Computed values

Within DFT (PBE), PbSnSTe in Pmm2 is found to have a volume per atom of 31.9 Å3/atom. TiReSi in P$\bar{6}$2m (ε_[0001] = +1%, uniaxial) was studied in DFT (r2SCAN), where its volume per atom equals 14.3 Å3/atom. Within PET-OMat-S (machine-learned potential), Co$_{9}$S$_{8}$ in Fm$\bar{3}$m (ε_[001] = -1%, uniaxial) is found to have a volume per atom of 13.9 Å3/atom. Experiment gives unstrained Co9S8 (Fm-3m) a volume of 14.39 Å³/atom (diffraction). Within DFT (PBEsol), CsCl-type CdAu is found to have a volume per atom of 18.3 Å3/atom. As measured, CdAu (Pm-3m) has a volume of 18.30 Å³/atom (diffraction).